CsGeI2Br [Pmmm] by DFT-PBEsol => length of lattice vector a 4.333 angstrom, lattice parameter b 5.461 angstrom, lattice constant c 7.949 angstrom, ρ 4.761 g/cc, ⟨d$_{NN}$⟩ 3.085 angstrom, minimum first-shell distance around I 2.996 angstrom
hexagonal TaPI [P$\bar{6}$m2] by PBE+D3(BJ) => mean atomic volume 21.9 Å³/atom
tetragonal EuPd$_{2}$Bi$_{2}$ [P4/nmm] by PBE+U => magnetic moment per atom 0.00 μB/atom
monoclinic nickel tungsten oxide [P2/c], -0.75% biaxial strain parallel to (001) by DFT-r2SCAN => length of lattice vector a 4.552 angstrom, lattice parameter b 5.621 angstrom, lattice constant c 4.947 angstrom, ρ 8.042 g/cc, ⟨d$_{NN}$⟩ 1.883 angstrom, minimum first-shell distance around Ni 2.032 angstrom [observed: NiWO4 (monoclinic wolframite, P2/c): a = 4.599, c = 4.907 Å (diffraction, on the paper's own axes)]